Simulation summary

orthorhombic FeMnNi (Fmm2), -1% uniaxial strain along [100] | PET-OMat-S (machine-learned potential) | V/N: 11.3 Å^3/atom
monoclinic AsCu<sub>6</sub>S<sub>8</sub>Sb (Pm) | PET-OMAD-S (machine-learned potential) | Voigt–Reuss–Hill shear modulus: 26.54 GPa | aggregate Young's modulus Y (VRH): 71.63 GPa
FeSi-type osmium monosilicide (P2<sub>1</sub>3) | GGA-PBEsol | wavenumber of the lowest-lying optical phonon at the Brillouin zone centre (negative if imaginary): 119.0 cm-1
monoclinic ordered W<sub>0.5</sub>Mo<sub>0.5</sub>Se<sub>0.75</sub>Te<sub>1.25</sub> (Pm), +2.25% shear strain between [100] and [010] | rev-vdW-DF2 | density of states N(E) averaged over approximately E<sub>F</sub> ± 0.4 eV: 0.304 states/eV per atom
orthorhombic sodium peroxide (NaO) (Immm), -2.4% biaxial strain in the (010) plane | PET-MAD-S 1.6+D3(BJ) (machine-learned potential) | V/N: 12.1 Å^3/atom [measured: unstrained NaO (P-62m): volume 12.48 Å³/atom (diffraction)]
normal spinel Mg2SnO4 (Fd-3m) | MACE-MPA-0 (machine-learned potential) (remark: without LO-TO splitting) | ω<sub>max</sub>(Γ): 673 cm-1
tetragonal ordered Ba<sub>0.5</sub>Sr<sub>0.5</sub>HfO<sub>3</sub> (P4/mmm) | HSE | calculated bandgap: 5.18 eV
cubic cesium lithium lanthanum bromide (Cs<sub>2</sub>LiLaBr<sub>6</sub>) (Fm-3m), on the lattice of Cs2LiLaI6 | RPBE | calculated bandgap: 3.39 eV